{"compound": "Mg3ZnSe4", "space_group": "P-6m2, #187", "method": "HSE06@PBE", "theoretical band gap [eV]": 1.57}
{"compound": "Be3Ga", "space_group": "P-6m2, #187", "method": "DFT-PBEsol", "remark": "without LO-TO splitting", "highest zone-center phonon frequency [cm⁻¹]": 568}
{"compound": "In2Ga4N3As3", "space_group": "P3m1", "method": "DFT-PBE", "formation energy [eV per atom]": -0.03}
{"compound": "B2NP", "space_group": "P3m1, #156", "method": "r2SCAN+D3(BJ)", "volume [Å³ per atom]": 11.0}
{"compound": "La2NiGaSb4", "space_group": "P-4m2, #115", "method": "DFT-PBE", "volume [Å³ per atom]": 25.6}
{"compound": "cubic Ba2BiTaO6", "space_group": "Fm-3m", "system": "+3% uniaxial strain along [111], other dimensions held", "method": "AM05", "energy relative to the unstrained cell [meV/atom]": 6.616, "uniaxial stress, positive in tension [GPa]": 4.343}
{"compound": "BaLaTi2O6", "space_group": "Fm-3m, #225", "system": "+1.12% shear strain between [001] and [110]", "method": "PET-OMat-S (machine-learned potential)", "energy relative to the unstrained cell [meV/atom]": 0.471, "shear stress [GPa]": 1.028}
{"compound": "silicon carbide", "space_group": "P3m1, #156", "method": "DFT-PBEsol", "volume [Å³ per atom]": 10.6, "experimental value": "SiC (R3m): volume 10.36 Å³/atom (diffraction)"}
{"compound": "KScPb2S6", "space_group": "Amm2, #38", "method": "MACE-MPA-0 (machine-learned potential)", "lowest optical phonon at the zone centre (negative if imaginary) [cm⁻¹]": -41.88}
{"compound": "Sn5S4Se", "space_group": "C2/m, #12", "method": "SevenNet-l3i5 (machine-learned potential)", "bulk modulus [GPa]": 56}
{"compound": "WSSe", "space_group": "P-6m2, #187", "system": "at 4.5 GPa", "method": "PBE+D3(BJ)", "theoretical smallest direct gap [eV]": 1.629, "experimental value": "WSSe (alloy, P63/mmc): optical gap 1.77 eV (1 layer, micro-photoluminescence peak)"}
{"compound": "TaNbWC3", "space_group": "P3m1", "method": "DFT-PBE", "volume [Å³ per atom]": 11.0}
{"compound": "Li4CaCdSn2", "space_group": "R-3m, #166", "method": "DFT-PBE", "volume [Å³ per atom]": 20.6}
{"compound": "LiHNb2O6", "space_group": "R3", "method": "DFT-PBE", "volume [Å³ per atom]": 10.0}
{"compound": "Pd3Nb2S8", "space_group": "Pbam, #55", "method": "DFT-r2SCAN", "density [g/cm³]": 4.680, "mean distance to the nearest neighbour [Å]": 2.361, "lattice constant a [Å]": 10.62, "lattice constant b [Å]": 14.71, "lattice constant c [Å]": 3.461, "mean distance from the S site to its first shell of neighbours [Å]": 2.425}
{"compound": "WReSe2Te2", "space_group": "P-6m2, #187", "method": "DFT-PBE", "density of states within about 0.2 eV of the Fermi level [states/eV per atom]": 0.429}
{"compound": "Ta2NbMoC2", "space_group": "P3m1, #156", "method": "WC", "density of states within about 0.2 eV of the Fermi level [states/eV per atom]": 0.347}
{"compound": "FeCoNi2", "space_group": "Pmm2", "system": "-2% biaxial strain in the (001) plane", "method": "DFT-PBE", "net magnetic moment [μB per atom]": 1.35}
{"compound": "In2GaAsSb2", "space_group": "C2, #5", "system": "C2 order with 56% unlike pairs", "method": "DFT-PBEsol", "density [g/cm³]": 6.962, "mean distance to the nearest neighbour [Å]": 2.788, "lattice constant a [Å]": 7.387, "lattice constant b [Å]": 12.23, "lattice constant c [Å]": 6.954, "β of the conventional cell [°]": 110.3}
{"compound": "Mg2ZnCl6", "space_group": "C2/m, #12", "method": "PBE+D3(BJ)", "lattice constant a [Å]": 6.223, "lattice constant b [Å]": 10.78, "lattice constant c [Å]": 6.211, "density [g/cm³]": 2.762, "mean distance to the nearest neighbour [Å]": 2.481, "β of the conventional cell [°]": 109.5}
{"compound": "PtNiSi2", "space_group": "Pmc21, #26", "system": "-1% biaxial strain in the (010) plane", "method": "DFT-PBEsol", "theoretical band gap [eV]": 0.00}
{"compound": "Co2Pt3PdSi3", "space_group": "Amm2, #38", "system": "+0.75% uniaxial strain along [100]", "method": "DFT-PBEsol", "longest distance from Pd to its first shell of neighbours [Å]": 2.377, "mean transverse strain [%]": -0.300}
{"compound": "PbGe7", "space_group": "P3m1", "system": "-1% uniaxial strain along [0001]", "method": "AM05+SOC", "theoretical band gap [eV]": 0.00}
{"compound": "Hf2SnO6", "space_group": "Immm, #71", "method": "DFT-PBEsol", "volume [Å³ per atom]": 10.7}
{"compound": "Cs3BrI2", "space_group": "P4/mmm, #123", "system": "+0.5% biaxial strain in the (001) plane", "method": "DFT-PBEsol", "lattice constant a [Å]": 4.444, "lattice constant c [Å]": 13.26, "density [g/cm³]": 4.642, "mean distance to the nearest neighbour [Å]": 3.821, "shortest distance from Br to its first shell of neighbours [Å]": 3.761, "longest distance from Br to its first shell of neighbours [Å]": 3.761}
{"compound": "AuBiPF", "space_group": "P3m1, #156", "method": "LDA (VWN)", "density of states within about 0.2 eV of the Fermi level [states/eV per atom]": 0.517, "mean Fermi velocity [10⁵ m/s]": 5.261}
{"compound": "CoAg", "space_group": "P3m1, #156", "system": "spins ferromagnetic", "method": "rSCAN", "remark": "doubtful: it includes the strain energy of another functional's geometry", "formation energy [eV per atom]": 0.27}
{"compound": "CoC2N2S2", "system": "sheet", "method": "DFT-PBE", "ionization potential [eV]": 4.82}
{"compound": "GST124", "space_group": "R3m, #160", "system": "-3% biaxial strain in the (0001) plane", "method": "DFT (LDA)", "theoretical band gap [eV]": 0.00}
{"compound": "tetragonal calcium titanium oxide", "space_group": "I4/mcm, #140", "system": "-2.4% biaxial strain in the (001) plane", "method": "DFT-PBEsol", "energy relative to the unstrained cell [meV/atom]": 14.05, "mean in-plane stress, positive in tension [GPa]": -8.619}
{"compound": "Rb4Au7Sn2", "space_group": "R-3m, #166", "system": "+2.25% biaxial strain in the (11-20) plane, other dimensions held", "method": "WC", "density of states within about 0.4 eV of the Fermi level [states/eV per atom]": 0.237, "energy relative to the unstrained cell [meV/atom]": 8.507, "mean in-plane stress, positive in tension [GPa]": 1.865}
{"compound": "SbOBr", "system": "sheet, on the lattice of VOBr", "method": "DFT-PBE", "electron affinity [eV]": 5.04}